Relaxed structures from a DFT study of Pd on Hf's site in HfZrO4 (Cmmm)

They can include metastable forms and reference structures, such as a clean host or a free molecule. Learned potentials proposed many of the starting structures, and made any amorphous part.

A periodic cell (Hf11O48PdZr12, charge -2, atomic moments summing to 1.9 μB), relaxed in r2SCAN with forces of up to 0.15 eV/Å left:
72
Lattice="6.855 -6.8707 0 -6.855 -6.8707 0 0 0 -9.7154" pbc="T T T"
Zr 0.005 -10.344 -8.095
O -3.427 -9 -8.092
O 3.437 -9 -8.092
O 0.005 -8.198 -8.094
Zr -3.455 -6.881 -8.113
Zr 3.466 -6.88 -8.113
O 0.004 -5.563 -8.093
O -3.426 -4.761 -8.092
O 3.437 -4.761 -8.092
Zr 0.005 -3.417 -8.095
O 0.003 -12.346 -7.951
O 0.006 -1.415 -7.952
O -1.352 -10.268 -6.463
O 1.363 -10.269 -6.464
O -4.755 -6.88 -6.466
O -2.072 -6.881 -6.471
Hf 0.006 -6.881 -6.482
O 2.084 -6.88 -6.471
O 4.766 -6.881 -6.466
O -1.352 -3.491 -6.463
O 1.362 -3.492 -6.463
Hf -3.423 -3.445 -6.476
Hf 3.432 -3.445 -6.476
Hf 0.006 -0.01 -6.508
O 0.005 -12.413 -4.858
Zr 0.005 -10.332 -4.858
O -3.446 -8.993 -4.857
O 3.456 -8.993 -4.858
O 0.006 -8.2 -4.858
Zr -3.407 -6.881 -4.858
Zr 3.418 -6.88 -4.858
O 0.004 -5.561 -4.858
O -3.445 -4.767 -4.858
O 3.457 -4.767 -4.858
Zr 0.006 -3.429 -4.858
O 0.005 -1.348 -4.858
O -1.352 -10.269 -3.252
O 1.362 -10.269 -3.252
O -1.352 -3.491 -3.251
O 1.362 -3.492 -3.252
O -4.755 -6.879 -3.25
O -2.073 -6.881 -3.244
Hf 0.005 -6.881 -3.233
O 2.083 -6.88 -3.244
O 4.765 -6.881 -3.248
Hf -3.422 -3.445 -3.239
Hf 3.433 -3.445 -3.239
Hf 0.005 -0.01 -3.208
O 0.006 -12.346 -1.764
O 0.008 -1.415 -1.764
Zr 0.006 -10.343 -1.62
O -3.427 -9 -1.623
O 3.436 -9 -1.623
O 0.006 -8.198 -1.621
Zr -3.456 -6.881 -1.602
Zr 3.464 -6.88 -1.601
O 0.005 -5.563 -1.622
O -3.427 -4.761 -1.623
O 3.437 -4.761 -1.623
Zr 0.006 -3.417 -1.619
O -1.347 -10.3 0
O 1.357 -10.301 0
O -4.687 -6.88 0.001
O -2.065 -6.88 0
Hf 0.005 -6.88 0
O 2.075 -6.88 0.001
O 4.697 -6.881 0
O -1.347 -3.459 0
O 1.357 -3.46 0.001
Hf -3.422 -3.444 0
Hf 3.433 -3.445 0
Pd 0.005 -0.01 0

A periodic cell (Hf11O48PdZr12), relaxed in r2SCAN with forces of up to 0.11 eV/Å left:
72
Lattice="6.855 -6.8707 0 -6.855 -6.8707 0 0 0 -9.7154" pbc="T T T"
O 0 -12.442 -8.14
Zr 0.001 -10.318 -8.109
O -3.427 -8.986 -8.094
O 3.429 -8.986 -8.094
O 0.001 -8.198 -8.101
Zr -3.464 -6.872 -8.097
Zr 3.464 -6.872 -8.095
O 0.001 -5.546 -8.101
O -3.426 -4.758 -8.094
O 3.429 -4.759 -8.095
Zr 0.001 -3.419 -8.109
O 0 -1.301 -8.142
O -1.342 -10.332 -6.482
O 1.344 -10.331 -6.482
Hf -6.854 -6.87 -6.492
O -4.777 -6.872 -6.465
O -2.085 -6.872 -6.491
Hf 0 -6.869 -6.484
O 2.088 -6.872 -6.492
O 4.78 -6.873 -6.465
Hf -3.427 -3.438 -6.48
O -1.342 -3.413 -6.482
O 1.344 -3.414 -6.482
Hf 3.428 -3.437 -6.48
O 0.001 -12.426 -4.859
Zr 0.001 -10.315 -4.857
O -3.413 -8.985 -4.858
O 3.413 -8.985 -4.858
O 0.001 -8.196 -4.859
Zr -3.409 -6.872 -4.857
Zr 3.41 -6.872 -4.857
O 0.001 -5.548 -4.858
O -3.411 -4.76 -4.858
O 3.412 -4.76 -4.858
Zr 0.001 -3.426 -4.858
O 0.001 -1.319 -4.857
O -4.778 -6.872 -3.251
O 4.779 -6.872 -3.251
O -1.342 -10.331 -3.235
O 1.344 -10.333 -3.235
O -2.086 -6.873 -3.225
Hf 0.002 -6.874 -3.234
O 2.087 -6.872 -3.226
Hf -3.427 -3.438 -3.237
O -1.342 -3.413 -3.234
O 1.344 -3.413 -3.234
Hf 3.429 -3.438 -3.236
Hf 0 -0.003 -3.218
O 0.001 -12.442 -1.575
Zr 0 -10.318 -1.607
O -3.427 -8.986 -1.622
O 3.428 -8.986 -1.623
O 0.001 -8.198 -1.616
Zr -3.462 -6.872 -1.62
Zr 3.466 -6.872 -1.618
O 0.001 -5.546 -1.616
O -3.425 -4.759 -1.622
O 3.426 -4.759 -1.622
Zr 0 -3.428 -1.607
O 0.002 -1.302 -1.574
O -1.347 -10.298 -0.001
O 1.349 -10.299 0
O -4.832 -6.872 0
O -2.109 -6.873 -0.001
Hf 0.001 -6.871 0
O 2.111 -6.872 0
O 4.833 -6.873 -0.001
Hf -3.427 -3.437 -0.001
O -1.347 -3.445 -0.001
O 1.349 -3.445 -0.001
Hf 3.428 -3.437 0
Pd 0 0 0

A periodic cell (Hf11O48PdZr12, charge +2), relaxed in r2SCAN with forces of up to 0.33 eV/Å left:
72
Lattice="6.855 -6.8707 0 -6.855 -6.8707 0 0 0 -9.7154" pbc="T T T"
O -1.343 -10.356 -9.677
O -2.146 -6.86 -9.706
O -5.254 -6.257 -9.09
O 0.515 -12.536 -8.314
O -0.113 -1.301 -8.16
Zr 0.035 -10.136 -8.123
O 3.393 -8.985 -8.096
O -3.449 -8.95 -8.131
O -0.017 -8.145 -8.11
Zr 3.413 -6.879 -8.118
O -0.032 -5.544 -8.093
O -3.369 -4.757 -8.08
O 3.4 -4.76 -8.104
Zr -0.018 -3.426 -8.12
Zr -3.3 -6.86 -7.991
O -1.334 -10.388 -6.546
O 1.336 -10.345 -6.504
Hf 3.43 -10.299 -6.476
O -4.776 -6.925 -6.475
O 2.1 -6.877 -6.488
Hf 0.05 -6.842 -6.457
O 4.819 -6.82 -6.527
O -1.341 -3.399 -6.467
O 1.332 -3.391 -6.495
Hf 3.418 -3.437 -6.493
O -2.07 -6.862 -6.422
Hf 0.011 -0.176 -6.391
O 0.024 -12.482 -4.886
Zr -0.017 -10.364 -4.878
O -3.411 -8.98 -4.872
O 3.422 -8.979 -4.856
O 0.014 -8.23 -4.898
Zr -3.522 -6.872 -4.864
Zr 3.482 -6.864 -4.887
O -3.445 -4.771 -4.865
O 3.4 -4.749 -4.869
Zr -0.004 -3.496 -4.851
O 0.036 -5.575 -4.845
O 0.015 -1.355 -4.81
O -1.355 -10.332 -3.25
Hf 0.079 -6.955 -3.262
O -2.033 -6.886 -3.321
O 2.105 -6.895 -3.283
O 4.789 -6.86 -3.258
Hf 0.003 -13.724 -3.177
O 1.315 -10.362 -3.238
Hf 3.408 -10.308 -3.245
O -4.749 -6.879 -3.173
O -1.359 -3.454 -3.249
O 1.334 -3.41 -3.23
Hf 3.412 -3.429 -3.248
Zr -3.206 -6.864 -1.766
Zr 3.425 -6.88 -1.66
O -0.033 -5.573 -1.666
O -0.069 -12.462 -1.563
Zr -0.024 -10.328 -1.612
O 3.407 -8.999 -1.638
O -3.446 -8.943 -1.593
O -0.052 -8.202 -1.604
O -3.451 -4.797 -1.608
O 3.419 -4.754 -1.639
Zr -0.02 -3.45 -1.622
O -0.074 -1.328 -1.587
O 1.342 -10.259 -0.02
O 2.068 -6.851 -0.025
O 4.731 -6.948 -0.045
Pd 6.693 -6.924 -0.034
Hf 0.009 -6.802 -0.029
O -1.359 -3.467 -0.016
O 1.33 -3.453 -0.009
Hf 3.415 -3.454 -0.009
Hf -3.429 -3.436 -0.005

A periodic cell (Hf11O48PdZr12, charge +2, atomic moments summing to 1.7 μB), relaxed in r2SCAN with forces of up to 0.16 eV/Å left:
72
Lattice="6.855 -6.8707 0 -6.855 -6.8707 0 0 0 -9.7154" pbc="T T T"
O 0.001 -12.45 -8.16
O 0.001 -1.294 -8.161
Zr 0 -10.303 -8.109
O -3.439 -8.978 -8.101
O 3.44 -8.978 -8.101
O 0.001 -8.195 -8.1
Zr -3.43 -6.872 -8.073
Zr 3.429 -6.872 -8.072
O 0.001 -5.549 -8.1
O -3.439 -4.766 -8.101
O 3.44 -4.766 -8.101
Zr 0 -3.442 -8.108
O -1.344 -10.332 -6.484
O 1.344 -10.333 -6.487
O -4.78 -6.872 -6.471
O -2.087 -6.872 -6.488
Hf 0 -6.872 -6.475
O 2.088 -6.872 -6.486
O 4.783 -6.872 -6.472
Hf -3.428 -3.436 -6.475
O -1.345 -3.413 -6.484
O 1.345 -3.41 -6.486
Hf 3.428 -3.437 -6.475
Hf 0.001 -0.001 -6.484
O 0.001 -12.427 -4.858
Zr 0.001 -10.313 -4.858
O -3.409 -8.984 -4.858
O 3.41 -8.984 -4.858
O 0.001 -8.197 -4.858
Zr -3.429 -6.872 -4.858
Zr 3.431 -6.872 -4.857
O 0.001 -5.548 -4.858
O -3.409 -4.76 -4.858
O 3.41 -4.76 -4.858
Zr 0.001 -3.43 -4.858
O 0.001 -1.317 -4.858
O -1.343 -10.333 -3.23
O 1.346 -10.331 -3.232
O -4.781 -6.872 -3.244
O -2.086 -6.872 -3.23
Hf 0.002 -6.872 -3.242
O 2.089 -6.872 -3.228
O 4.782 -6.872 -3.245
Hf -3.426 -3.437 -3.241
O -1.343 -3.411 -3.23
O 1.346 -3.413 -3.232
Hf 3.429 -3.436 -3.241
Hf 0.001 -0.002 -3.231
O 0.001 -12.45 -1.556
Zr 0.002 -10.303 -1.607
O -3.439 -8.978 -1.615
O 3.44 -8.978 -1.615
O 0.001 -8.195 -1.616
Zr -3.427 -6.872 -1.645
Zr 3.432 -6.872 -1.643
O 0.001 -5.549 -1.617
O -3.438 -4.766 -1.615
O 3.44 -4.767 -1.615
Zr 0.001 -3.441 -1.608
O 0.001 -1.294 -1.555
O -1.349 -10.295 0
O 1.35 -10.295 0
O -4.884 -6.872 -0.001
O -2.113 -6.872 -0.001
Hf 0.001 -6.872 0
O 2.115 -6.872 0.001
O 4.885 -6.872 0
Hf -3.427 -3.437 0
O -1.348 -3.448 0
O 1.349 -3.449 0
Hf 3.428 -3.437 -0.001
Pd 0.001 0 0

A periodic cell (Hf11O48PdZr12, charge -4), relaxed in r2SCAN with forces of up to 0.26 eV/Å left:
72
Lattice="6.855 -6.8707 0 -6.855 -6.8707 0 0 0 -9.7154" pbc="T T T"
Hf -3.439 -10.274 -9.709
O 1.356 -10.251 -9.705
Hf 3.422 -10.288 -9.711
O -1.378 -10.156 -9.676
O -1.361 -3.46 -9.701
O 4.656 -7.035 -9.523
Zr -0.002 -10.347 -8.083
O -3.483 -9.001 -8.066
O 3.383 -9.02 -8.054
O 0.029 -8.183 -8.073
Zr -3.552 -6.881 -8.147
Zr 3.329 -6.896 -8.071
O 0.009 -5.574 -8.101
O -3.454 -4.762 -8.109
O 3.429 -4.762 -8.111
Zr 0.007 -3.398 -8.097
O -0.006 -12.294 -7.905
O 0.018 -1.484 -7.827
Hf 6.815 -6.866 -6.553
O -1.367 -10.238 -6.458
O -4.772 -6.859 -6.452
O -2.098 -6.87 -6.507
Hf -0.05 -6.864 -6.474
O 4.717 -6.862 -6.466
O -1.372 -3.562 -6.458
Hf -3.432 -3.479 -6.466
Hf 3.427 -3.47 -6.472
O 1.358 -10.253 -6.441
O 2.029 -6.881 -6.415
O 1.366 -3.556 -6.444
O 0.001 -12.398 -4.87
O -3.431 -9.015 -4.868
O 3.485 -9 -4.881
O -0.055 -8.195 -4.861
Zr -3.392 -6.892 -4.863
Zr -0.01 -3.405 -4.858
O 0.002 -1.352 -4.87
Zr 0.007 -10.341 -4.844
Zr 3.394 -6.885 -4.83
O -0.006 -5.567 -4.844
O -3.493 -4.774 -4.828
O 3.462 -4.773 -4.849
O 1.372 -10.085 -3.297
O -4.719 -7.019 -3.312
O 4.784 -6.9 -3.328
O 1.363 -3.565 -3.274
O -1.376 -3.541 -3.276
O -1.367 -10.325 -3.227
Hf 3.414 -10.281 -3.236
Hf -6.832 -6.88 -3.201
O -2.066 -6.871 -3.24
Hf 0.025 -6.887 -3.228
O 2.109 -6.879 -3.2
Hf 3.406 -3.441 -3.237
O 0.605 -12.195 -2.038
O 0.041 -1.534 -1.935
Zr -0.011 -10.347 -1.609
O -3.441 -8.996 -1.634
O 3.493 -8.978 -1.614
O -0.002 -8.209 -1.625
Zr -3.525 -6.854 -1.602
Zr 3.633 -6.841 -1.558
O -0.017 -5.589 -1.618
O -3.429 -4.734 -1.623
O 3.411 -4.744 -1.598
Zr -0.016 -3.431 -1.623
Pd -0.634 -12.963 -0.643
O -4.701 -6.895 -0.021
O -2.085 -6.892 -0.003
Hf -0.012 -6.898 -0.004
O 2.065 -6.875 -0.032
O 1.347 -3.458 -0.004

A periodic cell (Hf11O48PdZr12, charge -3, atomic moments summing to 1 μB), relaxed in r2SCAN with forces of up to 0.18 eV/Å left:
72
Lattice="6.855 -6.8707 0 -6.855 -6.8707 0 0 0 -9.7154" pbc="T T T"
O 1.355 -3.466 -9.714
Zr 0 -10.295 -8.096
O -3.444 -8.987 -8.103
O 3.446 -8.987 -8.103
O 0.001 -8.161 -8.089
Zr -3.472 -6.865 -8.119
Zr 3.477 -6.865 -8.118
O 0 -5.549 -8.095
O -3.448 -4.746 -8.086
O 3.451 -4.746 -8.085
Zr 0.001 -3.396 -8.085
O 0 -1.418 -7.936
O 0 -12.187 -7.697
Hf -3.423 -10.288 -6.473
Hf 3.424 -10.289 -6.473
O -4.754 -6.897 -6.465
O -2.079 -6.871 -6.472
Hf 0.001 -6.859 -6.475
O 2.081 -6.871 -6.472
O 4.756 -6.897 -6.465
O -1.359 -3.492 -6.46
O 1.36 -3.491 -6.461
Hf 0.002 -0.012 -6.513
O -1.376 -10.159 -6.441
O 1.378 -10.16 -6.442
Zr 0.001 -10.338 -4.875
O 0.001 -8.186 -4.853
Zr -3.409 -6.872 -4.859
Zr 3.411 -6.872 -4.858
O 0.001 -5.558 -4.863
O -3.48 -4.76 -4.876
O 3.482 -4.76 -4.876
O 0.001 -1.346 -4.869
O 0.001 -12.399 -4.847
O -3.481 -8.984 -4.84
O 3.481 -8.984 -4.84
Zr 0.001 -3.406 -4.842
O -1.359 -10.252 -3.255
O 1.36 -10.252 -3.256
O -4.754 -6.847 -3.251
O 4.756 -6.847 -3.251
O -1.376 -3.584 -3.274
O 1.377 -3.586 -3.275
Hf 0 -13.733 -3.203
O -2.079 -6.873 -3.244
Hf 0.001 -6.885 -3.241
O 2.081 -6.873 -3.245
Hf -3.423 -3.455 -3.243
Hf 3.425 -3.456 -3.243
O 0.003 -1.558 -2.018
O 0.002 -12.326 -1.78
Zr 0.001 -10.348 -1.631
O -3.449 -8.999 -1.631
O 3.45 -8.999 -1.63
O 0.001 -8.195 -1.621
Zr -3.475 -6.879 -1.597
Zr 3.474 -6.879 -1.597
O 0.001 -5.583 -1.626
O -3.445 -4.757 -1.613
O 3.446 -4.757 -1.613
Zr 0.002 -3.449 -1.62
O -1.354 -10.278 -0.002
O 1.355 -10.279 -0.001
O -4.686 -6.872 0.001
O -2.068 -6.872 -0.001
Hf 0.001 -6.872 0
O 2.07 -6.872 0
O 4.688 -6.872 -0.001
O -1.354 -3.466 0
Hf -3.427 -3.437 0
Hf 3.428 -3.437 0
Pd 0.001 -0.001 -0.001

A periodic cell (Hf11O48PdZr12, charge -1, atomic moments summing to 1 μB), relaxed in r2SCAN with forces of up to 0.13 eV/Å left:
72
Lattice="6.855 -6.8707 0 -6.855 -6.8707 0 0 0 -9.7154" pbc="T T T"
O -1.349 -10.295 -9.712
O 1.351 -10.295 -9.711
Zr 0 -10.312 -8.094
O -3.43 -8.984 -8.101
O 3.432 -8.984 -8.101
O 0 -8.174 -8.097
Zr -3.468 -6.867 -8.104
Zr 3.472 -6.868 -8.104
O 0 -5.535 -8.101
O -3.433 -4.752 -8.088
O 3.436 -4.752 -8.088
Zr 0 -3.406 -8.111
O 0 -1.304 -8.132
O -0.002 -12.33 -7.945
Hf 0.001 -13.736 -6.502
Hf -3.424 -10.293 -6.477
O -1.354 -10.259 -6.46
O 1.356 -10.259 -6.461
Hf 3.425 -10.293 -6.478
O -4.769 -6.894 -6.465
O -2.084 -6.872 -6.486
Hf 0.001 -6.867 -6.482
O 2.086 -6.872 -6.487
O 4.771 -6.894 -6.464
O -1.345 -3.417 -6.486
O 1.346 -3.418 -6.487
O 0.001 -12.412 -4.869
Zr 0.001 -10.322 -4.857
O 0.001 -8.192 -4.855
Zr -3.408 -6.872 -4.858
Zr 3.41 -6.872 -4.858
O 0.001 -5.552 -4.861
O -3.431 -4.759 -4.872
O 3.433 -4.76 -4.871
Zr 0.001 -3.422 -4.859
O -3.432 -8.985 -4.845
O 3.433 -8.985 -4.845
O 0.001 -1.331 -4.847
O -4.769 -6.85 -3.252
O 4.771 -6.85 -3.251
O -1.354 -3.485 -3.255
O 1.356 -3.486 -3.256
O -1.345 -10.327 -3.229
O 1.346 -10.327 -3.23
O -2.084 -6.873 -3.229
Hf 0.001 -6.877 -3.234
O 2.085 -6.872 -3.23
Hf -3.423 -3.451 -3.239
Hf 3.426 -3.451 -3.238
Hf 0 -0.007 -3.214
O 0.004 -1.414 -1.771
O 0.002 -12.44 -1.584
Zr 0.002 -10.338 -1.605
O -3.435 -8.992 -1.628
O 3.435 -8.992 -1.628
O 0.001 -8.208 -1.615
Zr -3.47 -6.877 -1.612
Zr 3.469 -6.877 -1.612
O 0.001 -5.569 -1.62
O -3.43 -4.76 -1.615
O 3.431 -4.76 -1.615
Zr 0.001 -3.432 -1.622
O -4.791 -6.872 0.001
O -2.099 -6.872 -0.001
Hf 0.001 -6.872 0
O 2.1 -6.872 0
O 4.792 -6.872 -0.001
Hf -3.427 -3.437 -0.001
O -1.349 -3.449 -0.005
O 1.351 -3.449 -0.004
Hf 3.428 -3.437 -0.001
Pd 0.001 -0.001 -0.001

A periodic cell (Hf11O48PdZr12, charge +1, atomic moments summing to 0.9 μB), relaxed in r2SCAN with forces of up to 0.10 eV/Å left:
72
Lattice="6.855 -6.8707 0 -6.855 -6.8707 0 0 0 -9.7154" pbc="T T T"
O 2.102 -6.873 -9.714
O -0.004 -12.45 -8.16
O -0.002 -1.295 -8.162
Zr -0.004 -10.306 -8.108
O -3.426 -8.986 -8.095
O 3.418 -8.987 -8.094
O -0.004 -8.199 -8.1
Zr -3.459 -6.873 -8.097
Zr 3.45 -6.873 -8.095
O -0.004 -5.547 -8.1
O -3.426 -4.76 -8.095
O 3.42 -4.76 -8.094
Zr -0.004 -3.435 -8.108
O -1.347 -10.34 -6.484
O 1.336 -10.34 -6.484
Hf 3.422 -10.308 -6.481
O -4.786 -6.873 -6.47
O -2.09 -6.873 -6.491
Hf -0.005 -6.87 -6.48
O 2.081 -6.873 -6.489
O 4.781 -6.874 -6.472
Hf 6.854 -6.87 -6.482
O -1.347 -3.406 -6.484
O 1.336 -3.407 -6.484
Hf 3.422 -3.439 -6.481
O -0.004 -12.429 -4.859
Zr -0.004 -10.315 -4.858
O -3.415 -8.984 -4.858
O 3.408 -8.984 -4.859
O -0.005 -8.199 -4.858
Zr -3.414 -6.873 -4.858
Zr 3.406 -6.873 -4.855
O -0.006 -5.547 -4.858
O -3.415 -4.762 -4.858
O 3.409 -4.763 -4.859
Zr -0.005 -3.429 -4.858
O -0.004 -1.317 -4.858
O -1.344 -10.34 -3.232
O 1.339 -10.339 -3.234
O -4.788 -6.872 -3.245
O -2.091 -6.874 -3.225
Hf -0.002 -6.874 -3.237
O 2.08 -6.873 -3.228
O 4.779 -6.873 -3.246
Hf 6.849 -6.874 -3.23
Hf -3.429 -3.438 -3.235
O -1.344 -3.405 -3.231
O 1.339 -3.407 -3.233
Hf 3.425 -3.438 -3.234
O -0.004 -12.45 -1.557
Zr -0.002 -10.306 -1.609
O -3.426 -8.986 -1.621
O 3.416 -8.987 -1.622
O -0.004 -8.199 -1.617
Zr -3.454 -6.873 -1.62
Zr 3.455 -6.873 -1.616
O -0.005 -5.548 -1.617
O -3.425 -4.76 -1.621
O 3.417 -4.761 -1.622
Zr -0.002 -3.441 -1.608
O -0.003 -1.295 -1.556
O -1.349 -10.304 -0.001
O 1.343 -10.305 0
O -4.841 -6.873 0
O -2.11 -6.874 -0.001
Hf -0.001 -6.871 0
O 4.834 -6.874 -0.004
Pd 6.853 -6.87 -0.001
Hf -3.431 -3.438 -0.001
O -1.35 -3.441 -0.001
O 1.343 -3.442 -0.001
Hf 3.424 -3.438 -0.001

A periodic cell (Hf11O48PdZr12, charge -3, atomic moments summing to 1 μB), relaxed in r2SCAN with forces of up to 0.20 eV/Å left:
72
Lattice="6.855 -6.8707 0 -6.855 -6.8707 0 0 0 -9.7154" pbc="T T T"
O -4.693 -6.88 -9.714
Zr 0.005 -10.33 -8.089
O -3.445 -9 -8.094
O 3.456 -9 -8.094
O 0.005 -8.183 -8.093
Zr -3.471 -6.88 -8.118
Zr 3.484 -6.88 -8.117
O 0.005 -5.576 -8.093
O -3.444 -4.76 -8.094
O 3.456 -4.76 -8.094
Zr 0.005 -3.429 -8.089
O 0.005 -12.261 -7.81
O 0.006 -1.496 -7.816
O -4.749 -6.88 -6.463
O -2.076 -6.88 -6.475
Hf 0.006 -6.88 -6.478
O 2.087 -6.88 -6.476
O 4.76 -6.881 -6.463
O -1.363 -3.549 -6.45
Hf -3.423 -3.445 -6.473
Hf 3.432 -3.444 -6.473
Hf 0.006 -0.01 -6.506
O -1.364 -10.209 -6.45
O 1.374 -10.21 -6.45
O 1.374 -3.549 -6.45
O 0.005 -12.402 -4.857
Zr 0.005 -10.339 -4.858
O -3.474 -8.991 -4.857
O 3.484 -8.991 -4.857
O 0.005 -8.192 -4.857
Zr -3.402 -6.881 -4.858
Zr 3.412 -6.88 -4.858
O 0.005 -5.569 -4.858
O -3.473 -4.769 -4.858
O 3.484 -4.769 -4.858
Zr 0.005 -3.423 -4.858
O 0.005 -1.359 -4.858
O -1.363 -10.211 -3.265
O 1.374 -10.211 -3.265
O -4.749 -6.879 -3.252
O 4.759 -6.88 -3.252
O -1.364 -3.551 -3.265
O 1.374 -3.552 -3.266
O -2.076 -6.88 -3.239
Hf 0.005 -6.881 -3.237
O 2.087 -6.88 -3.24
Hf -3.422 -3.445 -3.243
Hf 3.433 -3.446 -3.243
Hf 0.004 -0.01 -3.209
O 0.005 -12.265 -1.9
O 0.006 -1.499 -1.905
Zr 0.006 -10.332 -1.626
O -3.445 -9.001 -1.622
O 3.455 -9.001 -1.622
O 0.006 -8.184 -1.622
Zr -3.473 -6.881 -1.597
Zr 3.482 -6.88 -1.597
O 0.005 -5.577 -1.623
O -3.445 -4.76 -1.621
O 3.455 -4.76 -1.621
Zr 0.006 -3.43 -1.626
O -1.35 -10.283 0
O 1.361 -10.284 0
O -2.069 -6.88 0
Hf 0.005 -6.88 0
O 2.079 -6.88 0.001
O 4.704 -6.881 -0.001
O -1.35 -3.477 0
O 1.361 -3.478 0.001
Hf -3.422 -3.444 0
Hf 3.433 -3.444 0.001
Pd 0.006 -0.01 0

A periodic cell (Hf11O48PdZr12, charge +2), relaxed in r2SCAN with forces of up to 0.35 eV/Å left:
72
Lattice="6.855 -6.8707 0 -6.855 -6.8707 0 0 0 -9.7154" pbc="T T T"
Hf 3.446 -10.282 -9.713
O -4.834 -6.968 -9.669
O 2.107 -6.857 -9.678
O -2.113 -6.847 -9.701
Hf 0.033 -6.82 -9.693
O -1.34 -3.469 -9.713
O 0.057 -12.478 -8.177
Zr -0.006 -10.347 -8.133
O -3.387 -8.981 -8.099
O 3.454 -8.971 -8.082
O -0.005 -8.224 -8.143
Zr -3.512 -6.862 -8.122
Zr 3.577 -6.861 -8.114
O 0.006 -5.567 -8.082
O -3.44 -4.757 -8.1
O 3.443 -4.75 -8.109
Zr -0.015 -3.448 -8.111
O -0.079 -1.307 -8.137
O -2.025 -6.882 -6.572
Hf 0.028 -13.711 -6.522
O -1.336 -10.37 -6.486
O 1.331 -10.359 -6.489
Hf 3.423 -10.301 -6.482
Hf 0.086 -6.955 -6.515
O 2.114 -6.885 -6.538
O -1.346 -3.446 -6.476
O 1.349 -3.432 -6.501
Hf 3.429 -3.437 -6.495
O -4.734 -6.87 -6.432
O 4.801 -6.842 -6.439
Zr -3.196 -6.863 -5.027
Zr -0.002 -10.386 -4.86
O 3.414 -8.975 -4.866
O -0.05 -8.226 -4.861
Zr 3.349 -6.859 -4.888
O -0.039 -5.601 -4.888
O 3.4 -4.749 -4.865
Zr 0.021 -3.513 -4.883
O 0.051 -1.372 -4.932
O -0.006 -12.502 -4.814
O -3.439 -8.937 -4.842
O -3.432 -4.792 -4.835
Hf -0.028 -6.877 -3.263
O -1.327 -3.352 -3.265
Hf -0.231 -0.233 -3.344
O -1.33 -10.371 -3.208
Hf -3.423 -10.307 -3.24
O 1.351 -10.305 -3.246
O -2.185 -6.874 -3.22
O 2.029 -6.872 -3.246
O 4.693 -6.837 -3.242
Hf -3.412 -3.42 -3.235
O 1.342 -3.426 -3.247
O -5.362 -6.282 -2.454
O 0.366 -12.581 -1.653
O -3.457 -8.94 -1.654
Zr 0.045 -10.171 -1.63
O 3.398 -8.964 -1.626
O -0.014 -8.17 -1.615
Zr 3.365 -6.857 -1.607
O -0.03 -5.566 -1.639
O -3.34 -4.729 -1.61
O 3.389 -4.747 -1.627
Zr 0.004 -3.456 -1.612
O -0.077 -1.348 -1.58
Zr -3.393 -6.83 -1.533
O -1.329 -10.377 -0.066
O 4.856 -6.849 -0.073
Hf -3.431 -10.294 -0.012
O 1.355 -10.303 -0.015
O 1.345 -3.445 0
Pd 0.035 -0.075 -0.011

A periodic cell (Hf11O48PdZr12, charge +2), relaxed in r2SCAN with forces of up to 0.34 eV/Å left:
72
Lattice="6.855 -6.8707 0 -6.855 -6.8707 0 0 0 -9.7154" pbc="T T T"
O 1.317 -10.271 -9.705
O -1.421 -10.236 -9.678
Hf 0.085 -6.892 -9.708
O -2.034 -6.839 -9.697
O 2.175 -6.838 -9.7
O -1.394 -3.445 -9.702
Pd 0 -0.078 -9.669
O -4.757 -7.207 -9.618
O -4.173 -8.372 -8.866
O 0.04 -12.469 -8.133
Zr -0.03 -10.335 -8.098
O 3.436 -8.915 -8.072
O 0.035 -8.209 -8.087
Zr 3.526 -6.818 -8.081
O -0.026 -5.575 -8.073
O -3.469 -4.675 -8.113
O 3.424 -4.608 -8.103
Zr -0.03 -3.462 -8.109
O -0.068 -1.339 -8.1
Zr -3.223 -6.636 -8.013
O -1.404 -10.299 -6.474
O 1.322 -10.324 -6.481
Hf 3.4 -10.251 -6.455
Hf -6.793 -6.883 -6.475
O -4.702 -6.866 -6.522
Hf 0.094 -6.898 -6.46
O 2.159 -6.817 -6.483
O -1.368 -3.434 -6.469
O 1.358 -3.402 -6.498
O -2.03 -6.923 -6.434
O 4.82 -6.809 -6.443
Hf 3.396 -3.643 -6.294
O -3.448 -9.018 -4.886
Zr -3.473 -6.89 -4.859
O 0.06 -5.559 -4.858
O -3.448 -4.776 -4.883
Zr -0.018 -3.438 -4.854
O 0.058 -12.439 -4.842
Zr -0.008 -10.331 -4.84
O 3.399 -9.008 -4.817
O 0.07 -8.214 -4.847
Zr 3.484 -6.953 -4.831
O 3.396 -4.814 -4.769
O 0.046 -1.323 -4.838
O -2.033 -6.875 -3.284
O -1.382 -3.472 -3.256
O 1.317 -10.356 -3.202
Hf -3.458 -10.251 -3.207
O -1.369 -10.34 -3.232
Hf -6.8 -6.879 -3.18
O -4.71 -6.878 -3.192
Hf 0.085 -6.885 -3.239
O 2.146 -6.874 -3.211
O 4.827 -6.857 -3.235
Hf -3.464 -3.513 -3.225
O 1.32 -3.411 -3.217
O 3.434 -8.975 -1.657
O -3.408 -8.948 -1.661
Zr -3.236 -6.853 -1.685
Zr -0.045 -10.337 -1.587
O 0.017 -8.21 -1.611
Zr 3.507 -6.878 -1.627
O -0.01 -5.579 -1.621
O -3.466 -4.777 -1.552
O 3.406 -4.731 -1.625
Zr -0.068 -3.463 -1.613
O -0.018 -1.339 -1.558
O 0.062 -12.475 -1.517
Hf 3.342 -3.452 -0.098
Hf 3.391 -10.191 -0.009
O 4.876 -6.816 0
O 1.285 -3.566 -0.026
